Simulation summary

| formula | symmetry | functional | mean atomic volume [Å3/atom] | observed |
|---|---|---|---|---|
| Li$_2$GeWO$_6$ | R3 | r2SCAN | 10.2 | - |
| CaAlBO4 | I-4 | PBE | 11.9 | CaAlBO4 (Ccc2): volume = 12.89 Å³/atom (diffraction) |
| MnThF$_6$ | Cmmm | r2SCAN | 12.0 | - |
| CeYPt4 | F-43m | r2SCAN | 19.1 | - |
| Pd$_2$I$_5$Br | C2 | r2SCAN+rVV10 | 31.7 | - |
| CaGa$_2$Se$_4$ | I-4 | r2SCAN+rVV10 | 25.9 | CaGa2Se4 (Fddd): volume = 25.00 Å³/atom (diffraction) |
| FeO$_2$ | C2/m | r2SCAN+U | 11.6 | FeO2 (P1): volume = 14.21 Å³/atom (diffraction) |
| LuBi(BO3)2 | R-3 | r2SCAN | 12.1 | - |
| ZrReSi | P-62m | PBE | 16.2 | - |
| CuNi$_3$O$_4$ | I4/mmm | r2SCAN | 9.1 | - |
| BeB$_2$S$_4$ | I-42m | r2SCAN | 14.0 | - |
| CuCd$_2$InSe$_4$ | I-4 | r2SCAN+rVV10 | 26.2 | - |